Computed values

compound, space group, system, functional, remark, result, experiment
AlBN2, No. 115, under biaxial strain of -2.4% in the (001) plane, LDA, -, εzz (z normal to the (001) plane) 1.550 %, -
ordered In0.5Al0.5P, No. 46, -, PBEsol, -, mass density 3.713 g/cc; mean nearest-neighbour distance 2.410 angstrom; unit-cell parameter a 8.016 angstrom; lattice parameter b 8.019 angstrom; c lattice constant 11.34 angstrom, -
BaSrZr2O6, Pmm2, -2% uniaxial strain along [100], PET-OMat-S (machine-learned potential), -, volume 14.7 A^3/atom, -
ordered In0.25Ga0.25Al0.5P, No. 8, -, HSE06@PBE, -, calculated energy band gap 2.16 eV, -
BaO6PbSnTi, No. 131, -, PBEsol, -, energy difference ΔE with respect to the F-43m ordered configuration 1.790 meV/atom, -
In2Ga3AlN6, P3m1, -, r²SCAN, -, polycrystalline shear modulus in the Voigt-Reuss-Hill approximation 84.85 GPa; polycrystalline Young's modulus (Hill) 218.8 GPa; elastic constant C11 293.1 GPa; elastic constant C12 114.3 GPa; elastic constant C13 98.31 GPa, -
As2Ge2Te5, No. 156, "P3m1-type order, 14% pairs of dissimilar atoms", vdW-DF, doubtful: it includes the strain energy of another functional's geometry, configurational energy relative to the ordered P-3m1 structure containing 29% unlike pairs 1.988 meV/atom, -
NO2RuSr, No. 123, -, PET-OMat-S (machine-learned potential), -, elastic constant C44 77.90 GPa; Poisson's ratio (Voigt–Reuss–Hill average) 0.297; longitudinal acoustic velocity (polycrystalline average) 6.603 km s⁻¹; aggregate shear-wave velocity VS 3.549 km s⁻¹; elastic-constant Debye temperature TD 509.3 K, -
CoCuSi2, Pmc21, "+2.25% biaxial strain in the (001) plane, other dimensions held", PBE, -, DOS within ~0.2 eV of EF 0.331 states/eV per atom, -
gallium(II) sulfide (GaS), No. 166, -, r²SCAN+D3(BJ)-ATM, -, elastic constant C33 33.48 GPa; elastic constant C44 9.60 GPa, -
silver (Ag), No. 229, -, EAM (force field), -, volume 17.2 A^3/atom, "Ag (Fm-3m): volume = 17.05 Å³/atom (293 K, diffraction)"
PbSi2Sn2, No. 160, -, PW91, -, ΔEf 0.24 eV atom⁻¹, -
ordered LiTa0.5Nb0.5O3, No. 146, "(0001)-plane biaxial strain: +1.5%, cell clamped out of plane", HSE06@PBE, -, calculated energy band gap 5.99 eV, -
CNZr2, No. 62, -, LDA, doubtful: it includes the strain energy of another functional's geometry, energy difference ΔE with respect to the Pm ordered configuration 9.340 meV/atom, -
ScNi2, Fd-3m, +0.5% biaxial strain in the (001) plane, PET-OMAD-S (machine-learned potential), -, volume 13.2 A^3/atom, unstrained ScNi2 (Fd-3m): volume = 13.72 Å³/atom (diffraction)
alpha-Cs3Sb2Cl9, P-3m1, -, PBE, -, volume 35.8 A^3/atom, Cs3Sb2Cl9 (P321): volume = 33.68 Å³/atom (diffraction)